Computed values

We ran r²SCANh on Ti3SrO7 [P21/m] (-1% uniaxial strain along [100]) and found that its computed direct gap E_g,dir is 4.059 eV. When Bi2BaO6 [C2/c] is calculated with rSCAN, the computed direct gap E_g,dir is 1.525 eV. Experimentally, Bi2BaO6 (P-31m) has a band gap of 2.6 eV (powder, 295 K, diffuse reflectance). We ran r²SCAN+rVV10 on C8H20Cu2I2N4S4 [P-1] and found that its computed direct gap E_g,dir is 2.191 eV. When monoclinic WNb12O33 (+1% biaxial strain in the (100) plane) is calculated with HSE06, the computed direct gap E_g,dir is 3.610 eV, the E_strain is 2.120 meV atom⁻¹ and the avg. in-plane stress (+ = tension) is 2.517 GPa. We ran HSE06 on Al5BNP3As2 [Pm] (+2% biaxial strain in the (100) plane, other dimensions held) and found that its computed direct gap E_g,dir is 0.730 eV, its E_strain is 10.01 meV atom⁻¹ and its avg. in-plane stress (+ = tension) is 4.396 GPa. When AlZn3ScO6 [R3m] (at 3 GPa) is calculated with SCAN, the computed direct gap E_g,dir is 2.577 eV. When Na2Ga2SeTe3 [Fmm2] (+1.2% biaxial strain in the (010) plane) is calculated with LDA, the computed direct gap E_g,dir is 0.464 eV. We ran r²SCAN-L on C2H12F6N6Ti [C2/m] (+1.2% biaxial strain in the (001) plane) and found that its computed direct gap E_g,dir is 3.107 eV. When carbon dioxide [R-3c] (at 4 GPa) is calculated with TM, the computed direct gap E_g,dir is 6.988 eV. We ran PBEsol+D3(BJ) on C22H32S4 [P-1] and found that its computed direct gap E_g,dir is 1.712 eV. We ran HSEsol on GeSe3 [P21/m] and found that its computed direct gap E_g,dir is 0.498 eV. When PbCsGeO3F [P-6m2] is calculated with evGW0@r²SCAN, the computed direct gap E_g,dir is 4.906 eV. When C22H14N2O2S [C2/c] (+0.8% biaxial strain in the (100) plane) is calculated with HSE06+D3(BJ), the computed direct gap E_g,dir is 2.465 eV. We ran HSE06@PBE on lanthanum lutetium oxide [P3m1] (-0.75% uniaxial strain along [11-20]) and found that its computed direct gap E_g,dir is 6.292 eV. Experimentally, unstrained LaLuO3 (perovskite, Pnma) has an optical gap of 5.6 eV. When Ga2MgSSe3 [P1] is calculated with r²SCANh, the computed direct gap E_g,dir is 3.166 eV. When NiPt3S8 [R-3m] (+1.6% biaxial strain in the (10-10) plane) is calculated with HSE06+D3, the computed direct gap E_g,dir is 1.162 eV, the E_strain is 2.960 meV atom⁻¹ and the avg. in-plane stress (+ = tension) is 1.614 GPa. When alpha-CdUO4 (+4.5% biaxial strain in the (0001) plane) is calculated with LDA, the computed direct gap E_g,dir is 2.069 eV. When cubic LaAlO3 [Pm-3m] (+1% biaxial strain in the (001) plane) is calculated with LDA (VWN), the computed direct gap E_g,dir is 3.401 eV. When unstrained LaAlO3 (R-3c) is measured, the band gap is 5.6 eV (single crystal, optical measurement). When Ga2IBr [C2/m] (-2.4% biaxial strain in the (001) plane) is calculated with HSE06+D3, the computed direct gap E_g,dir is 1.577 eV, the E_strain is 7.553 meV atom⁻¹ and the avg. in-plane stress (+ = tension) is -1.407 GPa. When NaCd2InSe4 [I-42m] (on the lattice of AgCd2InSe4) is calculated with evGW@r²SCAN, the computed direct gap E_g,dir is 2.529 eV. When Cd3Hg2Se4Te [Imm2] (-1% biaxial strain in the (100) plane) is calculated with HSE12, the computed direct gap E_g,dir is 0.832 eV. When Zn2SnCaO4 [Pmm2] is calculated with r²SCAN, the computed direct gap E_g,dir is 2.393 eV. When ideal beta-cristobalite silica is calculated with HSEsol, the computed direct gap E_g,dir is 7.230 eV. Experiment gives SiO2 (P42/mnm) an optical gap of 8.75 eV (single crystal, 290 K, optical absorption threshold). We ran HSE06 on AlGeTaO6 [P42nm] (+3% uniaxial strain along [001], other dimensions held) and found that its computed direct gap E_g,dir is 3.560 eV, its E_strain is 13.83 meV atom⁻¹ and its uniaxial normal stress (compression negative) is 14.80 GPa.